r2SCAN gives C15 LaRh2 a lattice parameter a of 7.661 Å. As measured, LaRh2 (Fd-3m) has a = 7.628 Å (diffraction).

r²SCAN-L gives Na2ZnGe2Se6 (I4/mcm) a lattice parameter a of 7.836 Å and a c-axis length of 18.919 Å. In experiments on it, a = 7.757, c = 18.734 Å (293 K, diffraction).

optB86b-vdW gives CeSn3 (Pm-3m, cubic) a lattice parameter a of 4.690 Å. In experiments on it, a = 4.71 Å (L1_2).

PBE0 predicts that Ba3Dy2P4S16 (Pbcn, orthorhombic) has a lattice parameter a of 19.312 Å, a lattice parameter b of 10.380 Å and a c-axis length of 12.717 Å. When Ba3Dy2P4S16 (Pbcn) is measured, a = 19.112, b = 10.265, c = 12.602 Å (293 K, diffraction, on the paper's own axes).

rVV10 predicts that cesium tin triiodide (Pnma, orthorhombic) (remark: it relaxed far from the starting structure) has a lattice parameter a of 9.053 Å, a lattice parameter b of 12.443 Å and a c-axis length of 8.226 Å. In experiments on it, a = 10.35, b = 4.763, c = 17.684 Å (300 K, X-ray diffraction, on the paper's own axes).

PBE+D3 predicts that LiBaB9O15 (R-3c, rhombohedral) has a lattice parameter a of 11.049 Å and a c-axis length of 17.136 Å. Measurements on LiBaB9O15 (R-3c) find a = 10.982, c = 17.067 Å (diffraction).

vdW-DF2 gives alpha-trilithium nitride a lattice parameter a of 3.648 Å and a c-axis length of 3.876 Å. Measurements on Li3N (P6/mmm) find a = 3.648, c = 3.875 Å (α).

revTPSS predicts that In4(P2S6)3 (P21/c) (remark: it relaxed far from the starting structure) has a lattice parameter a of 8.340 Å, a lattice parameter b of 10.581 Å, a c-axis length of 18.341 Å and a lattice parameter β of 104.59 deg.

HSEsol gives Eu3In2P4 (Pnnm, orthorhombic) a lattice parameter a of 6.672 Å, a lattice parameter b of 15.938 Å and a c-axis length of 4.245 Å. Experiment gives it a = 6.699, b = 16.097, c = 4.271 Å (90 K, diffraction, on the paper's own axes).

vdW-DF2 gives hexagonal diiron phosphide a lattice parameter a of 5.944 Å and a c-axis length of 3.519 Å. When Fe2P (P-62m) is measured, a = 5.864, c = 3.456 Å (Fe2P type).

PBE0 predicts that NaIn(TeO3)2 (Pbca, orthorhombic) has a lattice parameter a of 8.338 Å, a lattice parameter b of 13.665 Å and a c-axis length of 10.662 Å. Experiment gives it a = 8.265, b = 13.568, c = 10.673 Å (298 K, diffraction, on the paper's own axes).

SCAN predicts that K2O2 (Cmce) has a lattice parameter a of 6.664 Å, a lattice parameter b of 6.923 Å and a c-axis length of 6.435 Å. As measured, it has a = 6.736, b = 7.001, c = 6.479 Å (diffraction, on the paper's own axes).

r²SCAN+D4 predicts that TbScO3 (Pnma) has a lattice parameter a of 5.714 Å, a lattice parameter b of 7.892 Å and a c-axis length of 5.422 Å. Experiment gives it a = 5.454, b = 5.723, c = 7.915 Å (orthorhombic perovskite, single crystal, Pbnm setting, on the paper's own axes).

PBE0 predicts that Ba2ZnV2O8 (P21/c) has a lattice parameter a of 7.983 Å, a lattice parameter b of 16.234 Å, a c-axis length of 6.153 Å and a lattice parameter β of 90.37 deg.

RPBE predicts that Fe2P-type Pt2Ge (P-62m, hexagonal) has a lattice parameter a of 6.849 Å and a c-axis length of 3.580 Å. Experiment gives Pt2Ge (P-62m) a = 6.68, c = 3.53 Å (Fe2P type).

r²SCANh predicts that Cd3As2 (I41/acd) has a lattice parameter a of 12.787 Å and a c-axis length of 25.298 Å. In experiments on it, a = 12.653, c = 25.458 Å (centered tetragonal, single crystal, X-ray diffraction).

r²SCAN+rVV10 gives antimonselite (antimony(III) selenide) a lattice parameter a of 12.010 Å, a lattice parameter b of 3.989 Å and a c-axis length of 11.599 Å. In experiments on Sb2Se3 (Pnma), a = 11.781, b = 3.977, c = 11.631 Å (powder X-ray diffraction, on the paper's own axes).

PBE gives hexagonal Laves phase zirconium dialuminide a lattice parameter a of 5.294 Å and a c-axis length of 8.768 Å. When it is measured, a = 5.282, c = 8.748 Å (Zn2Mg type).

r²SCAN+D3 predicts that NiWO4 (P2/c) has a lattice parameter a of 4.568 Å, a lattice parameter b of 5.645 Å, a c-axis length of 4.891 Å and a lattice parameter β of 89.77 deg. Measurements on it find a = 4.599, b = 5.664 Å (monoclinic wolframite, 300 K, powder XRD, on the paper's own axes).

rev-vdW-DF2 gives calcite CaCO3 (R-3c) a lattice parameter a of 5.017 Å and a c-axis length of 16.894 Å. In experiments on it, a = 4.991, c = 16.972 Å (diffraction).

PBE predicts that Ce3Pd3Bi4 (I-43d, cubic) has a lattice parameter a of 10.067 Å. Experiment gives it a = 10.058 Å (cubic Y3Sb4Au3 type, XRD).

revPBE gives Pb2MnO4 (P-421c, tetragonal) a lattice parameter a of 13.251 Å and a c-axis length of 5.241 Å. In experiments on it, a = 12.773, c = 5.142 Å (diffraction).

HSEsol gives Tl2Cu2SnS4 (Ibam, orthorhombic) a lattice parameter a of 5.282 Å, a lattice parameter b of 11.288 Å and a c-axis length of 13.392 Å. In the lab, it shows a = 5.379, b = 11.268, c = 13.413 Å (175 K, diffraction, on the paper's own axes).

vdW-DF2 gives layered perovskite SRO214 a lattice parameter a of 3.961 Å and a c-axis length of 13.133 Å. In experiments on it, a = 3.87, c = 12.74 Å (K2NiF4 type).

r²SCANh gives neodymium hexaboride (Pm-3m, cubic) a lattice parameter a of 4.124 Å. Experiment gives it a = 4.126 Å (CaB6 type, single crystal, X-ray diffraction).

LDA predicts that wurtz-stannite AgCd2GaS4 has a lattice parameter a of 7.958 Å, a lattice parameter b of 6.805 Å and a c-axis length of 6.507 Å. Experiment gives it a = 8.139, b = 6.939, c = 6.601 Å (on the paper's own axes).

vdW-DF3-opt2 predicts that cesium manganese tribromide (P63/mmc, hexagonal) has a lattice parameter a of 7.525 Å and a c-axis length of 6.330 Å. In experiments on it, a = 7.609 Å (CsNiCl3 type).

revTPSS predicts that hydrophilite (calcium dichloride) has a lattice parameter a of 6.339 Å, a lattice parameter b of 6.485 Å and a c-axis length of 4.191 Å. Measurements on it find a = 6.24, c = 4.2 Å (on the paper's own axes).

rev-vdW-DF2 predicts that RbC8 (Fddd) has a lattice parameter a of 4.964 Å, a lattice parameter b of 8.598 Å and a c-axis length of 22.531 Å. Experimentally, it has a = 4.94, c = 22.73 Å (KC8 type, on the paper's own axes).

r²SCANh gives CaZn2 (Imma, orthorhombic) a lattice parameter a of 4.567 Å, a lattice parameter b of 7.335 Å and a c-axis length of 7.470 Å. As measured, it has a = 4.591, b = 7.337, c = 7.667 Å (on the paper's own axes).

r²SCAN+D3 predicts that B2 rhodium aluminide (Pm-3m, cubic) has a lattice parameter a of 2.963 Å. As measured, it has a = 2.99 Å (CsCl type).

optB86b-vdW predicts that ScAg2 (I4/mmm, tetragonal) has a lattice parameter a of 3.527 Å and a c-axis length of 8.868 Å. Experimentally, it has a = 3.519, c = 8.992 Å (MoSi2 type).